DFT results

Formula & Space group & Case & Method & Volume [Å³/atom] & experiment \\
\hline
ordered Ge0.5Si3.5C & No. 160 & under an applied pressure of 2 GPa & GFN1-xTB (tight binding) & 17.6 & - \\
Ru1 Ta1 Ti1 W1 & No. 99 & - & AM05 & 15.3 & - \\
Au1 Cu2 Li1 & No. 123 & - & DFT-LDA & 12.3 & - \\
Ba1 Nb2 O6 & No. 12 & - & r²SCAN & 15.7 & Ba1 Nb2 O6 (P21/c): volume 13.86 Å³/atom (diffraction) \\
Co1 Pb1 Sn1 & No. 46 & - & HISS & 18.6 & - \\
Ta2 V1 W3 & No. 123 & - & r²SCAN & 16.0 & - \\
TaNb2Ru & F-43m & - & r²SCAN & 16.6 & - \\
Al5 As5 Ga1 Sb1 & No. 156 & - & GFN1-xTB (tight binding) & 22.7 & - \\